Simulation summary

crystal & space group & case & method & remark & result & experiment \\
\hline
Ta5CoSi2 & P-4m2 & - & PBEsol & - & lowest optical phonon at the zone centre (negative if imaginary) 102.7 cm⁻¹ & - \\
RuW & Pmma & - & BLYP & - & volume 16 Å³/atom & - \\
CaYAg2Ga4 & Amm2 & - & OFR2 & - & density of states within about 0.2 eV of the Fermi level 0.323 states/eV per atom & - \\
Ge$_2$O$_4$Sn & Pmc2$_1$ & - & MACE-MPA-0 (machine-learned potential) & - & energy of formation -1.6 eV/atom & - \\
KMnOSe & P4/nmm & - & PBEsol+DMFT & not the ground state & largest lasting moment of a d shell in the paramagnet 4.557 μB; largest instantaneous moment of a d shell 4.613 μB & - \\
C$_3$H$_6$MoN$_2$O$_6$ & P2$_1$/m & - & G0W0+BSE & - & binding energy of the lowest direct exciton 2.680 eV; refractive index at 589 nm with excitons 1.731 & - \\
C$_2$LiNiO$_6$ & R-3 & - & PBEsol & - & density of states within about 0.2 eV of the Fermi level 0.479 states/eV per atom; spin polarisation near the Fermi level 100 % & - \\
Au$_8$Fe$_3$ & C2/m & spin-restricted & HSE06 & - & density of states within about 0.4 eV of the Fermi level 0.394 states/eV per atom & - \\
Cu$_3$MgS$_2$Se$_2$ & R3m & - & MACE-MPA-0 (machine-learned potential) & - & volume 21 Å³/atom & - \\
Mo2C & Pbcn & +1.5% biaxial strain in the (100) plane, other dimensions held & r²SCAN & - & density of states within about 0.4 eV of the Fermi level 0.555 states/eV per atom; mean in-plane stress, positive in tension 9.557 GPa & - \\
Ge$_2$Ni$_7$Si$_2$ & P3m1 & - & SevenNet-l3i5 (machine-learned potential) & - & energy of formation -0.4 eV/atom & - \\
AuPt$_4$Tb & F-43m & - & PBEsol & - & density of states within about 0.2 eV of the Fermi level 2.569 states/eV per atom; spin polarisation near the Fermi level -80.51 %; largest spin moment on one atom 5.867 μB & - \\
Al$_3$InN$_2$P$_2$ & Cmm2 & - & r²SCAN & - & reflectance at 589 nm 23.33 %; refractive index at 589 nm 2.841; extinction coefficient at 589 nm 0.263; refractive index at 193 nm 2.372; extinction coefficient at 193 nm 2.183 & - \\
Pb2Zn5S7 & R3m & - & PBEsol & doubtful: the gap is so narrow that the bands may be inverted & hole mass (harmonic mean over directions) 2.570 m_e & - \\
SiTi$_3$ & Fm-3m & - & HSE06 & - & net moment 0.5 μB/atom & - \\
AgGaP2Se6 & P-31c & - & HSE06+D3 & - & volume 24 Å³/atom & volume 23.44 Å³/atom (diffraction) \\
Fe9Co2Pd & P4/mmm & - & PBEsol & without LO-TO splitting & top optical phonon 308 cm-1 & - \\
Au$_6$InSb & Pmm2 & uniaxially strained by -1.5% along [100] & PBEsol & - & volume 18 Å³/atom & - \\
zinc-blende BeS & F-43m & +2% biaxial strain in the (001) plane, other dimensions held & LDA (VWN) & - & computed band gap 2.8 eV & unstrained BeS (F-43m): band gap 5.5 eV \\
Bi$_8$PdRh$_2$Zn & Cmmm & - & HSE06 & doubtful: it includes the strain energy of another functional's geometry & energy relative to the I4/mmm order 4.533 meV/atom & - \\
MoNb$_2$Ni & Fm-3m & keeping the Nb$_2$MoRu lattice & SOGGA11 & - & density of states within about 0.2 eV of the Fermi level 1.220 states/eV per atom; mean Fermi velocity 3.156 10⁵ m/s; shear modulus (Hill average) 45.96 GPa; Young's modulus (Hill average) 126.4 GPa; elastic constant C11 220.3 GPa; elastic constant C12 144.0 GPa & - \\
AgCuO$_2$ & P2$_1$/c & applied [100]–[010] shear of +3.6% & MACE-MPA-0 (machine-learned potential) & - & energy relative to the unstrained cell 1.754 meV/atom; shear stress 1.263 GPa & - \\
HfO$_{10}$V$_2$W & P4 & at 2.5 GPa & r²SCAN & - & volume 13 Å³/atom & - \\
CoFeRu$_4$Sc$_6$ & P4/mmm & - & PBEsol & - & volume 16 Å³/atom & - \\
rock-salt BaS & - & - & QSGW & - & computed smallest direct gap 4.255 eV & smallest direct gap 3.94 eV (NaCl structure, 2 K, at X) \\
In2Ga3As4Sb & I-4m2 & - & WC & doubtful: it includes the strain energy of another functional's geometry & energy of formation -0.2 eV/atom & - \\
Br$_2$ClMn & Ama2 & - & rVV10 & - & density of states within about 0.2 eV of the Fermi level 0.692 states/eV per atom; spin polarisation near the Fermi level 93.97 %; largest spin moment on one atom 3.676 μB & - \\
C14H8S2 & P21/c & - & LDA & - & hole mass (harmonic mean over directions) 2.789 m_e & - \\
Ba$_3$La$_3$LuO$_9$ & R3 & - & HSE12 & - & computed band gap 4.9 eV & - \\
C$_2$CoSc & P4/nmm & - & r²SCAN & - & lattice constant a 3.344 Å; lattice constant c 7.182 Å; density 5.289 g/cm³; mean distance to the nearest neighbour 1.757 Å & a = 3.334, c = 7.292 Å (PbFCl-type or UCoC2-type structure) \\
Ti8Mn3Ag & P4/mmm & - & PBEsol & - & density of states within about 0.4 eV of the Fermi level 1.221 states/eV per atom; shear modulus (Hill average) 21.65 GPa; Young's modulus (Hill average) 61.86 GPa; elastic constant C11 274.6 GPa; elastic constant C12 77.43 GPa; elastic constant C13 100.9 GPa & - \\
HfS$_7$SeSn$_3$ & R3m & -1.6% isotropic strain within the (0001) plane & HSE06 & - & computed smallest direct gap 1.537 eV; hole mass (harmonic mean over directions) 0.833 m_e; energy relative to the unstrained cell 4.171 meV/atom; mean in-plane stress, positive in tension -1.701 GPa & - \\